Calculated properties

We ran HSE06 on LuZr2N3 (P-3m1) and found that its atomic volume is 12.3 A^3/atom.

When Zn2Cd2MgS5 (R3m) is calculated with PET-MAD-S 1.6 (machine-learned potential), the lowest Γ-point phonon frequency excluding acoustic modes (imaginary reported as negative) is 32.38 cm^-1, the κ_l,avg (300 K) is 7.677 W/mK, the in-plane (⊥ c) lattice thermal conductivity at 300 K is 9.056 W/mK and the isotropic average of the lattice thermal conductivity tensor at 300 K in the absence of isotopic disorder is 7.957 W/mK.

When Ti2SSe3 (C2/m) is calculated with LDA (remark: doubtful: it includes the strain energy of another functional's geometry), the E_f is -1.26 eV per atom.

When GaAlPd2Te8 (P-1) is calculated with PET-OMat-S (machine-learned potential), the B_0 is 56 GPa.

When Zn2Ba2O2SeTe (P3m1) is calculated with PBEsol, the reciprocal of the direction-averaged inverse hole effective mass is 0.322 m₀, the shear modulus (VRH average) is 23.92 GPa, the Young's modulus (Voigt–Reuss–Hill average) is 62.16 GPa, the single-crystal elastic constant C11 is 92.78 GPa and the single-crystal elastic constant C12 is 47.79 GPa.

When TaRhAuMn (I-4m2) is calculated with optB88-vdW (remark: doubtful: it includes the strain energy of another functional's geometry), the E_f is -0.21 eV per atom.

We ran HSE06 on GaAuZr4N2 (P-6m2) and found that its lowest Γ-point phonon frequency excluding acoustic modes (imaginary reported as negative) is 66.24 cm^-1.

When VGeP (I4mm) is calculated with SCAN, the atomic volume is 13.2 A^3/atom.

When Rh2Sn3Pb (Fmm2) (at 3 GPa) is calculated with WC, the electronic DOS in a window of about ±0.2 eV centered on the Fermi energy is 0.415 states/eV per atom.

When RuHfI6 (P-31m) (ε_biax = +0.75% in the (0001) plane) is calculated with HSE06+D3, the calculated E_g^dir is 2.652 eV, the strain energy per atom is 0.074 meV/atom and the half-trace of the in-plane stress tensor (compression negative) is 0.088 GPa.

We ran HSE06 on GaB4P5 (R3m) and found that its E_f is -0.31 eV per atom.

When Zn3MgSe2STe (Cm) is calculated with PBEsol, the average electron effective mass is 0.13 m₀.

When CoPdAgIn (Pmmm) is calculated with MACE-MPA-0 (machine-learned potential), the E_f is 0.01 eV per atom.

We ran r2SCAN on Ag2CuSr3As3 (R32) (ε_biax = -1% in the (10-10) plane) and found that its atomic volume is 24.0 A^3/atom.

When Li3Cs2At5 (C2/m) (ε_biax = +1.2% in the (100) plane) is calculated with optB88-vdW, the atomic volume is 42.9 A^3/atom.

When Al5AgPd4 (P4/mmm) is calculated with AM05, the E_f is -0.74 eV per atom.

When Au4ScHfMg2Sr2 (C222) is calculated with HSE06, the atomic volume is 24.6 A^3/atom.

We ran r²SCAN+rVV10 on B2NAs (P-4m2) (uniaxial strain ∥ [001]: -1.6%) and found that its strain energy per atom is 3.294 meV/atom and its uniaxial stress (+ tensile, − compressive) is -6.694 GPa.

When Zn2Cu2LaBa (P-3m1) is calculated with r2SCAN, the ρ_0 × λ (∥ c) is 27.38 10⁻¹⁶ Ω m².

We ran HSE06 on PtTe3 (P4/mmm) and found that its electronic DOS in a window of about ±0.2 eV centered on the Fermi energy is 0.358 states/eV per atom.

We ran mBEEF on nickel pyroarsenate (Ni2As2O7) (C2/m) (at 15 GPa) and found that its maximum site-projected spin moment is 1.701 Bohr magnetons.

When scheelite-type lead tungstate (I41/a) is calculated with PBEsol, the atomic volume is 14.8 A^3/atom. When it is measured, the volume is 15.28 Å³/atom (diffraction).

We ran r2SCAN on Al3Mo4 (I4/mmm) and found that its electronic DOS in a window of about ±0.2 eV centered on the Fermi energy is 0.573 states/eV per atom.

When SnZnCdSe4 (I-4) (ε_biax = +2% in the (001) plane) is calculated with PET-MAD-S 1.6 (machine-learned potential), the strain energy per atom is 2.850 meV/atom and the half-trace of the in-plane stress tensor (compression negative) is 0.804 GPa.